DFT (r2SCAN) gives NaNbO3 (P-1) an atomic volume of 13.5 A^3/atom. In the lab, NaNbO3 (Pbcm) shows a volume of 11.92 Å³/atom (diffraction).

r²SCAN+rVV10 predicts that Tl2PtCl6 (Fm-3m) has an atomic volume of 25.3 A^3/atom. In experiments on it, the volume is 25.79 Å³/atom (diffraction).

PBEsol with the coupling to phonons gives NaTl-type CdLi an electronic heat capacity coefficient γ_el of 2.15 mJ/(mol K²).

r²SCAN+rVV10 gives LuS2Tl (P-3m1) a net magnetic moment μ of 0.00 Bohr magnetons per atom.

DFT (r2SCAN) gives NaMgBeF5 (C2/c) an atomic volume of 11.1 A^3/atom.

a learned potential, quasi-harmonic to first order, on a structure that the potential relaxed and DFT didn't gives Br3La3Pd (I4_132) a MLIP-predicted CLTE at room temperature, averaged over the three axes of 12.8 ppm/°C, a linear thermal expansivity α averaged over 300–1000 K with a machine-learned force field of 13.0 ppm/°C, a MLIP-predicted mode-averaged Gruneisen parameter at room temperature of 0.95, a thermal pressure coefficient αK_T at room temperature (MLIP) of 1.22 MPa/K, an axial thermal expansivity along a at room temperature using a machine-learned force field of 12.8 ppm/°C and a MLIP-predicted axial thermal expansion coefficient α_b at room temperature of 12.8 ppm/°C.

PBE0 predicts that Cl5CsLi3Na (Pm) has a calculated minimum vertical gap between the valence and conduction bands of 7.22 eV and a crystallographic density D_x of 2.35 g/cm³.

DFT (r2SCAN) gives K2SnAs2S6 (P-3) an atomic volume of 25.9 A^3/atom. In experiments on it, the volume is 25.59 Å³/atom (293 K, diffraction).